Sn₄CuAu₃ (P2/m), -3% [001] uniaxial strain
functional: GGA-PBEsol
cell volume per atom: 21.3 Å3/atom

ZnCdS₂ (P3m1), (112̄0) biaxial strain, ε = -3%
functional: GGA-PBE
cell volume per atom: 22.6 Å3/atom

ZnCdSe₂ (R3m)
functional: SevenNet-l3i5 (machine-learned potential)
cell volume per atom: 26.7 Å3/atom

RuPtGeSi (Pmn2₁)
functional: DFT-LDA
cell volume per atom: 14.5 Å3/atom

Ti₄Hf₂C₃N₃ (Cm)
functional: MACE-MPA-0 (machine-learned potential)
cell volume per atom: 10.6 Å3/atom

RuCo3NiSi10 (Imm2), +3% biaxial strain in the (001) plane
functional: SevenNet-l3i5 (machine-learned potential)
remark: doubtful: it relaxed to a cell whose proportions differ from the given one's by over 8%
cell volume per atom: 13.4 Å3/atom

CuPt-ordered AlGaAs₂
functional: GGA-PBEsol
cell volume per atom: 23.0 Å3/atom

FeF2 (P42/mnm), -1% uniaxial strain along [110]
functional: GGA-PBEsol
remark: not the ground state
cell volume per atom: 11.7 Å3/atom
observed: unstrained FeF2 (P42/mnm): volume = 12.16 Å³/atom (diffraction)

BiY₃O₄Se₂ (Amm2), (010) biaxial strain, ε = +1%
functional: DFT-LDA
cell volume per atom: 17.2 Å3/atom

Mg2Zn2OF6 (Pmmn)
functional: GGA-PBEsol
cell volume per atom: 10.6 Å3/atom

AlAu₂Mg (P6₃/mmc), -1% [0001] uniaxial strain
functional: MACE-MPA-0 (machine-learned potential)
cell volume per atom: 18.2 Å3/atom

diantimony tritelluride (R3̄m), (0001) biaxial strain, ε = -0.5%
functional: PBE+D3(BJ)
cell volume per atom: 31.3 Å3/atom
observed: unstrained Sb2Te3 (R-3m): volume = 31.97 Å³/atom (302 K, diffraction)

Pb₂TlIr₂ (P3̄m1)
functional: GGA-PBEsol
cell volume per atom: 21.4 Å3/atom

zinc-blende CdS (F-43m)
functional: GGA-PBEsol
cell volume per atom: 24.8 Å3/atom
observed: volume = 24.81 Å³/atom (diffraction)

Ga5As4Sb (R3m), +2.4% uniaxial strain along [0001]
functional: GFN1-xTB (tight binding)
cell volume per atom: 25.4 Å3/atom

diindium trioxide (R3m)
functional: PET-OMat-S+D3(BJ) (machine-learned potential)
cell volume per atom: 13.7 Å3/atom
observed: In2O3 (R-3c): volume = 12.61 Å³/atom (diffraction)

GaInSeTe (Ima2), (001) biaxial strain, ε = -0.75%
functional: r2SCAN meta-GGA
cell volume per atom: 28.3 Å3/atom

Ga₄ZnCdO₈ (F4̄3m)
functional: GGA-PBE
cell volume per atom: 11.4 Å3/atom

Ti4VN5 (R-3m), +1.5% biaxial strain in the (11-20) plane
functional: GGA-PBEsol
cell volume per atom: 9.3 Å3/atom

AlZr (P4/mmm), -0.8% [001] uniaxial strain
functional: revTPSS
cell volume per atom: 18.9 Å3/atom

yttrium zirconate pyrochlore
functional: r2SCAN meta-GGA
cell volume per atom: 13.1 Å3/atom

L12 Pt₃Y (Pm3̄m)
functional: GGA-PBEsol
cell volume per atom: 16.7 Å3/atom
observed: volume = 16.93 Å³/atom (diffraction)

Tl2Cu2SnS4 (Ibam)
functional: MACE-MPA-0 (machine-learned potential)
cell volume per atom: 23.9 Å3/atom
observed: volume = 22.58 Å³/atom (175 K, diffraction)

Mo₂VN₃ (P6₃/mmc)
functional: GGA-PBE
cell volume per atom: 9.7 Å3/atom

CSi₇ (R3)
functional: GGA-PBE
cell volume per atom: 16.0 Å3/atom

Si₃C₂Ge (Cmc2₁)
functional: PET-MAD-S 1.6 (machine-learned potential)
cell volume per atom: 13.1 Å3/atom

NiAs-type nickel bismuthide
functional: GGA-PBEsol
cell volume per atom: 18.9 Å3/atom

yttrium nickel borocarbide (I4/mmm), (001) biaxial strain, ε = +2%
functional: vdW-DF-cx
cell volume per atom: 10.8 Å3/atom

MnFeCo (P3m1), +0.8% uniaxial strain along [11-20]
functional: GGA-PBEsol
cell volume per atom: 10.1 Å3/atom

Sn₂AlCr₂ (Cmce)
functional: GGA-PBE
cell volume per atom: 17.5 Å3/atom

NiPtTe₂ (R3m), (0001) biaxial strain, ε = +2.25%
functional: PBE+D3(BJ)
cell volume per atom: 21.0 Å3/atom

NbBa₂LaO₆ (Amm2)
functional: SevenNet-0+D3(BJ) (machine-learned potential)
cell volume per atom: 17.8 Å3/atom
observed: NbBa2LaO6 (C2/m): volume = 15.61 Å³/atom (300 K, diffraction)